1. MgCuInSn (No. 156): DFT-r2SCAN volumetric mass density 6.073 g/cm3, nearest-neighbor distance averaged over all atoms 2.645 Å, cell length a 4.412 Å, length of lattice vector c 5.213 Å, ⟨d⟩ from the Cu site to its 8 NNs 2.674 Å
2. Rh (No. 225): SCAN+rVV10 cell volume per atom 13.4 A^3/atom [lab value: volume 13.75 Å³/atom (diffraction)]
3. SiSO (I212121): DFT-PBEsol cell volume per atom 18.3 A^3/atom
4. Sc4HfTiIn6 (I4/mmm): optB86b-vdW (remark: doubtful: it includes the strain energy of another functional's geometry) E_f -0.36 eV atom⁻¹
5. TaPtAl (No. 107): DFT-HSE06 calculated energy band gap 0.00 eV
6. Cs2ZnSnCl6 (No. 225): DFT-r2SCAN E_f -1.68 eV atom⁻¹
7. SrBePH (No. 156): DFT-HSE06 E_f -0.82 eV atom⁻¹
8. Ta3MoW4 (No. 65): DFT-r2SCAN cell volume per atom 16.5 A^3/atom
9. AgZn2InSe4 (No. 121): SevenNet-0 (machine-learned potential) lowest optical-branch frequency at the BZ center (negative for an imaginary mode) 41.19 1/cm
10. CaGeTe2 (R-3m): DFT-r2SCAN CBM effective mass 0.25 m₀
11. Sr2BiSbO6 (R-3): vdW-DF3-opt2 (remark: doubtful) hole eff. mass (directional harmonic avg.) 1.307 m₀
12. IrPt2 (P-3m1): BEEF-vdW ρλ perpendicular to the c-axis 4.499 10⁻¹⁶ Ω m², ρλ product along [001] 4.548 10⁻¹⁶ Ω m²